Computed values

Within r²SCAN, rock-salt strontium monoselenide (after r2SCAN+rVV10 structural relaxation) is found to have an ion-clamped dielectric constant of 4.72. Experiment gives it an electronic permittivity of 4.33 (rock salt (B1)).
Sm2Ti2O5S2 [I4/mmm, no. 139] (geometry optimized with r2SCAN) was studied in PBEsol-1/2 (remark: 4f levels left out), where its calculated band gap Eg equals 2.34 eV. In experiments on it, the band gap is 2.1 eV.
triphylite (lithium iron(II) phosphate) (after r2SCAN+rVV10 structural relaxation) was studied in HSE (remark: on the structure from r²SCAN+rVV10, of the electrons alone, at long wavelengths), where its optical index n equals 1.72 and its double refraction equals 0.0123. In experiments on it, the refractive index is 1.7 (triphylite, at 589 nm, middle principal value) and the size of the birefringence is 0.007 (triphylite, at 589 nm).
Within revPBE, A15 Nb3Pb [Pm-3n, no. 223] is found to have a formation energy of 0.13 eV per atom. In the lab, Nb3Pb (Pm-3n) shows a formation enthalpy of -41.6 kJ/mol, or -0.1078 eV/atom (high-temperature direct synthesis calorimetry).
Within BLYP, sodium chlorate (NaClO3) [P213, no. 198] is found to have a formation energy of -0.58 eV per atom. Measurements on it find a formation enthalpy of -365.77 kJ/mol (298 K).
Within HISS, Ba2BiInS5 [Cmc21, no. 36] (after r2SCAN+rVV10 structural relaxation) is found to have a calculated direct band gap of 3.14 eV.
Within PBE+U, chromium heminitride (Cr2N) [P-31m, no. 162] is found to have a cell volume per atom of 12.2 Å³/atom. When it is measured, the volume is 9.97 Å³/atom (diffraction).
Within revPBE+D3, matlockite-type strontium chloride fluoride is found to have an a-axis length of 4.137 Å and a c of 7.011 Å. In experiments on it, a = 4.129 Å (PbFCl type).
Within PBE0, lithium magnesium orthophosphate (LiMgPO4) [Pnma, no. 62] is found to have a calculated direct band gap of 8.34 eV.
Within PBE0, CsYHgSe3 [Cmcm, no. 63] is found to have a cell volume per atom of 32.1 Å³/atom. Experiment gives CsYHgSe3 (Cmcm) a volume of 30.65 Å³/atom (153 K, diffraction).
Within r²SCAN, beta-thorium disilicide is found to have a c of 4.179 Å. When it is measured, a = 4.136, c = 4.126 Å (AlB2 type, low-temperature form).
Within B3LYP, EuIrGe3 [I4mm, no. 107] is found to have a formation energy of -0.56 eV per atom.
Within rVV10, dimorphite (tetraarsenic trisulfide) [Pnma, no. 62] is found to have a second-order elastic constant C33 of 19.6 GPa, a second-order elastic constant C44 of 8.9 GPa and a second-order elastic constant C66 of 8.1 GPa.
Ba6Al4(B6O13)(B6O14)(BO3)2 [P-1, no. 2] (geometry optimized with r2SCAN) was studied in GLLB-SC, where its calculated band gap Eg equals 8.50 eV.
C14 YOs2 was studied in revTPSS, where its a-axis length equals 5.262 Å and its c equals 8.814 Å. Measurements on YOs2 (P63/mmc) find a = 5.307, c = 8.79 Å (hexagonal Laves C14, MgZn2-type, 300 K, powder XRD).
Ag7AsS6 [P213, no. 198] was studied in B3LYP, where its cell volume per atom equals 23.2 Å³/atom. As measured, it has a volume of 20.52 Å³/atom (diffraction).
Within HSE, strontium pyroniobate (Sr2Nb2O7) [Cmc21, no. 36] is found to have a static dielectric constant ε0 of 55.3. When it is measured, the static permittivity is 42 (at 100 kHz).
cadmium dichloride (CdCl2) [R-3m, no. 166] was studied in HSEsol, where its calculated band gap Eg equals 5.07 eV. Experimentally, it has a band gap of 6.4 eV (single crystal, near-normal-incidence reflectance).
zinc-blende boron monoarsenide was studied in LAK, where its calculated band gap Eg equals 1.73 eV. As measured, it has a band gap of 1.82 eV (cubic (zinc blende), single crystal, 300 K, UV-visible absorption).
Within DD-r2SCANH with spin-orbit coupling, scheelite-type SrMoO4 [I41/a] (on the r2SCAN structure) is found to have a calculated direct band gap of 6.65 eV.
Er2CdS4 [Fd-3m, no. 227] was studied in r2SCAN0 (remark: 4f levels left out), where its calculated direct band gap equals 3.07 eV. In the lab, it shows an optical gap of 1.8 eV (spinel, approximate, optical absorption).
AgBiP2S6 [P-1, no. 2] (after r2SCAN+rVV10 structural relaxation) was studied in G0W0 and the Wannier-Mott model, for the lowest exciton, which may be dark or indirect (remark: estimated for the indirect exciton, with the direct one at 2.18 eV, and with the binding by the Wannier–Mott model), where its calculated optical bandgap (Eg^opt) equals 1.97 eV. Experimentally, it has a band gap of 1.7 eV (powder, 295 K, diffuse reflectance).
rhombohedral potassium iodate was studied in BLYP, where its cell volume per atom equals 20.5 Å³/atom. As measured, KIO3 (P1) has a volume of 17.76 Å³/atom (diffraction).
elemental silicon (Si) was studied in r²SCAN, where its calculated band gap Eg equals 0.77 eV. Experiment gives it a band gap of 1.12 eV (cubic, 298 K).
Within BEEF-vdW, with its ensemble's spread, D019 YAl3 [P63/mmc] is found to have a formation energy of -0.44 eV per atom. In experiments on it, the formation enthalpy is -186 kJ/mol, or -0.481 eV per atom (give or take 0.019, at 298 K, by high-temperature Calvet calorimetry).
green phase Er-211 was studied in PBE+D3, where its cell volume per atom equals 13.4 Å³/atom. When it is measured, the volume is 13.40 Å³/atom (diffraction).
Within PBE+D3, matlockite-type BaClF [P4/nmm] is found to have a longitudinal sound speed cl of 3.94 km/s, a shear-wave speed of 2.08 km/s and a Debye temperature of 242 K.
A15 Nb3Au was studied in revPBE, where its Nb spin magnetic moment ms equals 0.00 μB.
Within vdW-DF2, calcite-type FeBO3 [R-3c] (remark: in its own antiferromagnetic order) is found to have a magnetic moment per atom of 0.00 μB/atom.
Within HSE06+D3, Os2Si3 [Pbcn] is found to have a calculated band gap Eg of 1.49 eV. Experiment gives Os2Si3 (Pbcn) a band gap of 2.3 eV (Ru2Si3 type, orthorhombic, 300 K, direct).
Within LDA, Ba3MgNb2O9 [P-3m1] is found to have a formation energy of -3.31 eV per atom.
C15 NbCo2 was studied in r²SCAN, where its formation energy equals -0.07 eV per atom. Experiment gives it a formation enthalpy of -13.7 kcal/mol (298 K).